| Compound | Symmetry | Theory | Average volume per atom [A^3/atom] | observed |
|---|---|---|---|---|
| Ba8Bi4O17 | I4mm | DFT (r2SCAN) | 18.5 | - |
| monoclinic KH3Se2O6 | P21/c | r2SCAN+rVV10 | 12.6 | - |
| YSnS | P4/nmm | DFT (r2SCAN) | 23.8 | - |
| monoclinic SnIn2K2O6 | C2/m | DFT (r2SCAN) | 15.5 | - |
| triclinic V3Cr2Li5O10 | P-1 | r2SCAN+U | 8.8 | - |
| monoclinic Ag3LaF6 | P21/c | DFT (r2SCAN) | 14.9 | - |
| cubic Rb2GeVF6 | Fm-3m | r2SCAN+U | 16.0 | - |
| Zr6RuN4 | Cmcm | DFT (r2SCAN) | 14.2 | - |
| tetragonal Ta9O25As | I-4 | DFT (r2SCAN) | 13.5 | - |
| trigonal Ga2GdCeI2 | P3m1 | r2SCAN+rVV10 | 30.2 | - |
| tetragonal PtPdNi2Si2 | P4mm | DFT (r2SCAN) | 12.6 | - |
| orthorhombic TaLiO3 | Cmcm | DFT (r2SCAN) | 10.8 | TaLiO3 (R3c): volume 10.56 Å³/atom (diffraction) |
| tetragonal InRh5YAs2 | P4/mmm | DFT (r2SCAN) | 16.4 | - |
| La4ScIn5 | P4/mmm | DFT (r2SCAN) | 29.1 | - |
| orthorhombic RhPt2Ge | Fmmm | DFT (r2SCAN) | 14.8 | - |
| tetragonal UBa2O2N2 | I4/mmm | DFT (r2SCAN) | 18.1 | - |
| monoclinic Re2AgRbO8 | C2/m | DFT (r2SCAN) | 17.1 | - |
| monoclinic V2Cs5S6 | C2/c | r2SCAN+rVV10 | 36.1 | - |
| trigonal Pd2AgO3 | P-3m1 | DFT (r2SCAN) | 13.3 | - |
| triclinic C11H13FN2O5 | P-1 | r2SCAN+rVV10 | 8.6 | - |
| hexagonal CuMg4La | P-62m | DFT (r2SCAN) | 23.3 | - |
| trigonal CePbTlBr6 | P-31c | r2SCAN+U | 40.0 | - |
| triclinic Tl2Zn(H2P2O7)2·2H2O | P-1 | DFT (r2SCAN) | 11.9 | - |
| hexagonal WHf6Sb2 | P-62m | DFT (r2SCAN) | 21.4 | - |